DFT results

Crystal, Symmetry, Functional, Volume [Å³/atom], expt.
MoO6W, Pm, rev-vdW-DF2, 12.7, -
Y2AlIn5, I4/mmm, DFT-PBE, 24.2, -
AgC2Na3O6, P-6m2, MACE-MPA-0+D3(BJ) (machine-learned potential), 12.6, -
Sc3Cd2AgSn3, Amm2, DFT-PBE, 23.2, -
orthorhombic tridymite (O2Si), C2221, MACE-MPA-0 (machine-learned potential), 15.8, volume = 15.08 Å³/atom (diffraction)
cubic inverse perovskite Ca3GeO, -, SevenNet-l3i5 (machine-learned potential), 21.3, volume = 21.14 Å³/atom (diffraction)
S3TeW2, Pmc21, PBE+D3(BJ), 19.2, -
Hg3S4Sn, Cmmm, DFT-PBEsol, 20.8, -
LaYNb2O8, C2, MACE-MPA-0+D3(BJ) (machine-learned potential), 13.3, -
CoGa3Hf3Zn2, P-6, DFT-PBEsol, 15.9, -
GeO12Si4Sn, C2, DFT-PBE, 14.2, -
GePt2Si, Pmma, PET-OMAD-S (machine-learned potential), 15.1, -
Bi2Pt, I4/mmm, PET-MAD-S 1.6 (machine-learned potential), 25.7, Bi2Pt (Pa-3): volume = 25.09 Å³/atom (diffraction)
NbSe8W3, Pm, r2SCAN+D3(BJ), 21.0, -
InN4ScY2, R-3m, DFT (LDA), 12.7, -
Cs4Se5Te, Cm, DFT-PBE, 41.2, -